Computed values

* cubic LaAlO₃ in Pm3̄m: GGA-PBEsol (remark: doubtful) harmonic mean of the directional hole effective masses 0.882 m0
* SiWO₅ in I4mm: GGA-PBEsol cell length a 4.923 Å, length of lattice vector c 8.559 Å, density 4.674 g/cm³, mean nearest-neighbour distance 1.718 Å
* ZrTi2Si2Ge in Cmmm, +0.75% uniaxial strain along [100]: rSCAN DOS within ~0.2 eV of EF 0.497 states/eV per atom, strain energy Es 0.460 meV atom⁻¹, uniaxial stress (tension positive) 1.180 GPa
* MgZn2O3 in R3, at 15 GPa: GGA-PBEsol εs 7.1
* ordered MoS₀.₂₅Se₁.₇₅ in P3m1: GFN1-xTB (tight binding) (remark: doubtful: it relaxed to a cell whose proportions differ from the given one's by over 8%) harmonic mean of the directional hole effective masses 1.415 m0
* LiCuS in F4̄3m: PET-OMAD-S (machine-learned potential) atomic volume 13.7 Å³/atom
* hexagonal GeO₂: rigid-ion Morse (force field) energy relative to the Fd3̄m phase -25.13 meV atom⁻¹
* ordered AlAs₀.₅Sb₀.₅ in P4̄m2, -1% biaxial strain parallel to (001): GW (G₀W₀@PBE) theoretical bandgap energy 1.15 eV
* ordered AlP₀.₅Sb₀.₅ in R3m, +0.8% biaxial strain parallel to (0001): GGA-PBEsol (remark: without LO-TO splitting) highest phonon wavenumber at q = 0 (without LO–TO splitting) 411 cm⁻¹
* In2AlBi3 in P3m1: DFT-LDA frequency of the lowest Γ-point optical mode (negative values denote imaginary frequencies) 23.58 cm⁻¹
* As2S3, sheet, +1% uniaxial strain in its plane, at right angles to a shortest lattice vector: HSE06@PBE electron affinity (EA) 3.51 eV
* CoFe in R-3m, started as CuPt type: PET-OMat-S (machine-learned potential) heat of formation 0.06 eV per atom
* PtAl₄ in C2/m, pressure: 10 GPa: EAM (force field) atomic volume 14.6 Å³/atom
* Ni₃Sb in P6₃/mmc, +1% biaxial strain parallel to (0001): GGA-PBEsol DOS within ~0.2 eV of EF 0.817 states/eV per atom, strain energy Es 2.248 meV atom⁻¹, half-trace of the in-plane stress tensor (compression negative) 2.666 GPa
* HfNb₃Se₈ in Cmmm: GGA-PBE heat of formation -0.78 eV per atom
* SrCl₂ in I4₁/amd: GGA-PBEsol mean high-frequency relative permittivity 2.435, isotropically averaged refractive index n(λ → ∞) 1.560, signed birefringence (nε − nω) 0.001 [experiment: SrCl2 (Fm-3m): electronic permittivity 2.86 (Lorentz-oscillator analysis of infrared reflectivity), refractive index 1.65 (at 589 nm)]
* Cd₂Ge₂N₃Cl₃ in R3: r²SCAN cell length a 5.657 Å, length of lattice vector c 18.13 Å, density 5.142 g/cm³, mean nearest-neighbour distance 2.134 Å
* FePt₂Ni in Cmmm: r²SCAN DOS within ~0.4 eV of EF 0.846 states/eV per atom, maximum local spin moment 3.300 μ_B
* AlPS₄ in I222: DFT-LDA (remark: doubtful: it includes the strain energy of another functional's geometry) heat of formation -0.65 eV per atom
* MgZnO2 in R-3m, +1.6% biaxial strain in the (0001) plane: MACE-MPA-0 (machine-learned potential) strain energy Es 5.142 meV atom⁻¹, half-trace of the in-plane stress tensor (compression negative) 5.067 GPa
* ordered NbAs₀.₅P₀.₅ in Cc, -0.8% biaxial strain parallel to (001): GGA-PBEsol atomic volume 16.2 Å³/atom
* TaMoCN in P3m1: r2SCAN+rVV10 theoretical bandgap energy 0.00 eV
* ordered Si₀.₅Ge₀.₂₅Sn₀.₂₅ in Cm, under uniaxial strain of +0.5% in the [100] direction: DFT-LDA DOS within ~0.4 eV of EF 0.118 states/eV per atom
* InN in P6̄m2: DFT-LDA (remark: doubtful: it includes the strain energy of another functional's geometry) energy relative to wurtzite 371.6 meV atom⁻¹